Compound  Space group  Case  Functional  Remark  Result  experimental value
tetragonal Al3CuP2Se2  P-4m2, tetragonal  -  PET-OMAD-S (machine-learned potential)  -  VRH shear modulus G 35.16 GPa; modulus of elasticity (Hill average) 91.51 GPa; C11 133.1 GPa; C12 37.42 GPa; C13 60.98 GPa; C33 105.8 GPa  -
In2PbGeTe2  Cm  +2% biaxial strain in the (001) plane  vdW-DF3-opt2  -  energy difference ΔE with respect to the unstrained lattice 4.369 meV/atom; half-trace of the in-plane stress tensor (compression negative) 1.122 GPa  -
monoclinic Br3Cd  C2, monoclinic  -  r²SCAN  doubtful: it relaxed to a cell whose proportions differ from the given one's by over 8%  heat of formation -0.88 eV atom⁻¹  -
trigonal ClISr  P3m1, trigonal  -  rVV10  -  mean atomic volume 37.0 Å³/atom  -
rhombohedral Br6Cu2W  R-3, rhombohedral  -  r2SCAN+rVV10  -  mean atomic volume 25.3 Å³/atom  -
Rb2Li2TeSe  Imma  -  r²SCAN  without LO-TO splitting  maximum zone-center phonon frequency (no LO-TO splitting) 338 cm⁻¹  -
ramsdellite titanium dioxide  Pnma, orthorhombic  -  PBEsol+U  -  mean atomic volume 11.7 Å³/atom  volume = 11.43 Å³/atom (diffraction)
Y7InO12  Pm  -  AK13  -  computed band gap E_g 3.30 eV  -
TaPd2Cu  I4/mmm  -  optB88-vdW  -  computed band gap E_g 0.00 eV  -
RhLi2Ga  P4/mmm  -  PET-MAD-S 1.6 (machine-learned potential)  -  lowest optical-branch frequency at the BZ center (negative for an imaginary mode) 154.5 cm⁻¹  -
W3Mo  Cmmm  -  LDA  -  average DOS within approximately ±0.2 eV of the Fermi level 0.527 states/eV per atom; Fermi velocity averaged over the Fermi surface 7.260 10⁵ m/s  -
tetragonal PtRhTaZn  I-4m2, tetragonal  -  r²SCAN  -  phonon-limited in-plane resistivity ρ_ab at 300 K 40.99 micro-ohm cm; e-ph resistivity at 300 K (I ∥ c) 14.01 micro-ohm cm; λ 0.178; electron mean free path (EMFP) at 300 K 18.18 nm  -
orthorhombic AlCu2Ta  Cmmm, orthorhombic  -  HSEsol+SOC  -  mean atomic volume 13.6 Å³/atom  -
In3Ga3S3Te2Se  P31m  -  PBEsol+D3(BJ)  -  heat of formation -0.39 eV atom⁻¹  -
monoclinic As2BRb3  C2/c, monoclinic  at 3 GPa  r²SCAN  -  lowest optical-branch frequency at the BZ center (negative for an imaginary mode) 47.10 cm⁻¹  -
cubic AlPtRuZn  F-43m, cubic  -  vdW-DF  -  average DOS within approximately ±0.2 eV of the Fermi level 0.331 states/eV per atom; Fermi velocity averaged over the Fermi surface 7.151 10⁵ m/s  -
trigonal Hf2N2S  P-3m1, trigonal  at 4 GPa  LDA  -  computed minimum direct band gap 1.857 eV  -
InAlAsSb  Pmm2  +2.4% uniaxial strain along [010], other dimensions held  r²SCAN  -  nearest-neighbor distance averaged over all atoms 2.637 angstrom; shortest center-to-vertex distance in the As coordination polyhedron 2.521 angstrom; maximum distance from As to its first-shell neighbors 2.689 angstrom  -
orthorhombic AlGa4In2P7  Imm2, orthorhombic  under uniaxial strain of +1% in the [100] direction  r²SCAN  -  mean atomic volume 21.9 Å³/atom  -
anhydrite (calcium sulfate)  -  under uniaxial strain of -0.8% in the [100] direction  TASK  -  computed band gap E_g 8.75 eV  -
rhombohedral BGaP2  R3m, rhombohedral  -  r2SCAN+D3(BJ)  -  hole effective mass (harmonic mean over directions) 0.259 mₑ  -
tetragonal Fe6GeZn  P4/mmm, tetragonal  -1.6% equibiaxial strain in (001)  r²SCAN  -  computed band gap E_g 0.00 eV  -
rhombohedral ordered SnS1.75Te0.25  R3m, rhombohedral  -  r2SCAN+SOC  -  heat of formation -0.44 eV atom⁻¹  -
monoclinic La2Si2O7 (lanthanum disilicate)  C2/m, monoclinic  -  GGA-PBEsol  -  low-frequency dielectric constant 11.0  -